DFT results

With BLYP, we obtain for VFe (Pm-3m, cubic) (remark: doubtful) a mean atomic volume of 12.6 A^3/atom. As measured, VFe (Pm-3m) has a volume of 12.32 Å³/atom (diffraction).

With HSE06, we obtain for MgMnGe (P4/nmm) a mean atomic volume of 18.8 A^3/atom. When MgMnGe (P4/nmm) is measured, the volume is 17.14 Å³/atom (diffraction).